ZnSiN2 (P3m1), -1% [0001] uniaxial strain | DFT-PBE | computed band gap Eg: 0.7 eV
TaWCB (P-6m2) | PET-OMAD-S (machine-learned potential) | minimum optical phonon frequency ω_min at the Γ point (imaginary modes negative): 153.2 cm^-1
ZrTaTi6Si8 (Pmm2), P = 12 GPa | TPSS | DOS near EF (about ±0.4 eV): 0.537 states/eV per atom
VO2 (Imma) | DFT-PBE | largest on-site spin moment: 0.779 Bohr magnetons | total energy with respect to the I4/mmm structure: -19.56 meV atom⁻¹
In2GaN3 (P-3m1), (10-10) in-plane biaxial strain of +2.25% | DFT (LDA) | c: 7.956 Å | density ρ: 8.171 g cm⁻³ | avg. NN distance rNN: 2.166 Å | min. Ga–1NN distance: 2.064 Å | largest Ga–ligand distance in the first coordination shell: 2.241 Å | out-of-plane strain ε⊥ for the (10-10) orientation: -1.544 %
ordered ZnSe0.2Te0.8 (Imm2) | DFT-r2SCAN | formation energy from the elements: -0.6 eV per atom
NaCO2 (P21/c), +0.5% [010] uniaxial strain | GLLB-SC (remark: doubtful: the differences between the cells may be largely numerical noise or rounding) | hole effective mass (harmonic mean over directions): 3.024 m0
ordered PdSi0.25Ge0.75 (Pm) | rSCAN | DOS near EF (about ±0.2 eV): 0.240 states/eV per atom
NbWTe4 (P-6m2), +2.4% [1-100] uniaxial strain | rev-vdW-DF2 | DOS near EF (about ±0.2 eV): 0.564 states/eV per atom | strain-induced change in total energy: 4.284 meV atom⁻¹ | σ_uniaxial (tensile > 0): 2.341 GPa
Ge2Sb2SeTe4 (Cm) | rev-vdW-DF2 (remark: doubtful: it includes the strain energy of another functional's geometry) | formation energy from the elements: -0.1 eV per atom
α-quartz GeO2 (P3121) | DFT-PBEsol (remark: doubtful) | avg. NN distance rNN: 1.751 Å | avg. NN distance at the Ge site (4 neighbors): 1.754 Å
Tb2NiSi2 (C2/m) | DFT-PBE (remark: 4f levels left out) | computed E_CBM − E_VBM over the mesh k-points only (may exceed the true Eg, taken as 0 if below 0.1 eV): 0.00 eV
sphalerite ZnSe | DFT-PBE | K0: 57 GPa; vs measured: bulk modulus = 64.9 GPa (polycrystal, ultrasonic pulse-echo overlap)
PtNiGeSi (P21), (100) in-plane biaxial strain of +2% | DFT-PBE (remark: doubtful: it includes the strain energy of another functional's geometry) | strain-induced change in total energy: -2.839 meV atom⁻¹
Fe2CoPt (Cmcm), +4.5% [010]/[100] shear strain | DFT-PBEsol | DOS near EF (about ±0.2 eV): 0.820 states/eV per atom | spin polarization near EF: -51.64 % | largest on-site spin moment: 2.674 Bohr magnetons | strain-induced change in total energy: 8.407 meV atom⁻¹ | shear stress component: 4.921 GPa
Ag2AlGaS4 (I-4) | DFT-r2SCAN | electron effective mass: 0.22 m0
TaSSe (P2/m) | MACE-MPA-0 (machine-learned potential) (remark: doubtful: it includes the strain energy of another functional's geometry) | relative energy E_rel (reference: R3m ordering): 4.788 meV atom⁻¹
HfSiC2 (P63mc), P3m1 order with 50% unlike pairs | DFT-PBEsol | volume: 13 Å³/atom
ZrTa2NbN4 (P3m1) | SCAN | DOS near EF (about ±0.2 eV): 0.411 states/eV per atom
Ag2CuAl (I-4m2) | PET-MAD-S 1.6 (machine-learned potential) | volume: 15 Å³/atom
MgCdZn2S4 (P3m1), -1.5% [11-20] uniaxial strain | DFT-PBE | electron effective mass: 0.18 m0
Fe5NiO8 (R-3m) | DFT-PBE (remark: not the ground state) | spin polarization near EF: -18.30 % | largest on-site spin moment: 3.778 Bohr magnetons
CoPt2NiGe4 (Pm), -1.6% [100] uniaxial strain | LAK | computed band gap Eg: 0.0 eV
LiCd5O3F5 (R3m) | vdW-DF2 | formation energy from the elements: -2.1 eV per atom